Computed values

We ran G0W0 with spin-orbit coupling on HgCa2O2Cl2 in C2/m and found that its theoretical electronic band gap is 5.87 eV.
We ran HSE on sodium antimonite (NaSbO2) in C2/c and found that its theoretical electronic band gap is 2.33 eV.
We ran r²SCAN on Pt3CuO4 in Pm-3n and found that its theoretical electronic band gap is 0.00 eV.
When PbGeTeO6 in P312 is calculated with r²SCAN, the theoretical electronic band gap is 2.72 eV.
We ran r2SCAN+rVV10 on barium acetylide (BaC2) in R-3m and found that its theoretical electronic band gap is 2.86 eV.
When CsBi3Se5 in Pnma is calculated with HSE, the theoretical electronic band gap is 1.65 eV.
We ran r²SCAN on Ta3Ni4P4 in Pm and found that its theoretical electronic band gap is 0.00 eV.
We ran HSE on NaSb3O4I2 in Amm2 and found that its theoretical electronic band gap is 2.15 eV.
When TlAsO3 in Pma2 is calculated with HSE, the theoretical electronic band gap is 4.35 eV.
When PbZn11P4I12 in Pm is calculated with HSE, the theoretical electronic band gap is 2.56 eV.
When FeLu3N4 in Pmmm is calculated with r²SCAN, the theoretical electronic band gap is 0.00 eV.
When rubidium germanium iodide (RbGeI3) in R3c is calculated with HSE, the theoretical electronic band gap is 1.82 eV.
When Ni3Na2S4 in R-3m is calculated with HSE, the theoretical electronic band gap is 1.92 eV.
We ran GGA-PBE on AlReSi in P4/mmm and found that its theoretical electronic band gap is 0.00 eV.
When LaLiOI2 in P4/nmm is calculated with r2SCAN+D4, the theoretical electronic band gap is 3.92 eV.
We ran HSE on ZnCdSi2As4 in P2221 and found that its theoretical electronic band gap is 1.65 eV.
When K2Te in Fm-3m is calculated with DD-r2SCANH with spin-orbit coupling, the theoretical electronic band gap is 3.90 eV.
When SrPF7 in P-1 (start: r²SCAN) is calculated with GW (G0W0 from r2SCAN), the theoretical electronic band gap is 11.96 eV.
We ran HSE on TlRbH2S2 in I4/m and found that its theoretical electronic band gap is 2.94 eV.
We ran r2SCAN+rVV10 on NiW3B3 in Cmcm and found that its theoretical electronic band gap is 0.00 eV.
We ran HSE on NbCsO2F2 in P4/mmm and found that its theoretical electronic band gap is 2.66 eV.
We ran HSE06+D3 on MgCa2AsI3 in P3m1 and found that its theoretical electronic band gap is 1.92 eV.
We ran HSE on Na2CaCdAs2 in Pmc21 and found that its theoretical electronic band gap is 0.84 eV.
We ran DD-RSH-CAM with spin-orbit coupling on gallium orthoarsenate (GaAsO4) in I-4 and found that its theoretical electronic band gap is 8.72 eV.
We ran DD-r2SCANH with spin-orbit coupling on ZnPt(CN)4 in P-42m and found that its theoretical electronic band gap is 4.55 eV.
In the lab, PtO2 (P-3m1) shows a band gap of 1.3 eV (film, optical). When rutile platinum(IV) oxide is calculated with HSE, the theoretical electronic band gap is 0.62 eV.
Experimentally, GaPO4 (P3121) has a band gap of 7.1 eV. When α-gallium orthophosphate is calculated with G0W0 with spin-orbit coupling, the theoretical electronic band gap is 8.31 eV.
When LiZnN (F-43m) is measured, the band gap is 1.91 eV (at an unstated temperature). We ran GW (G0W0 from r2SCAN) on LiZnN in P63mc (start: r²SCAN) and found that its theoretical electronic band gap is 1.41 eV.
When RbCsBr5Cl in Pmn21 is calculated with G0W0 with spin-orbit coupling, the theoretical electronic band gap is 4.54 eV.
When LiNa2PS4 in I-42m is calculated with GW (G0W0 from r2SCAN), the theoretical electronic band gap is 4.32 eV.
When YBr4O(ClO2) in Pc is calculated with HSE, the theoretical electronic band gap is 2.96 eV.
When BeK4P2 in R-3m is calculated with HSE, the theoretical electronic band gap is 1.89 eV.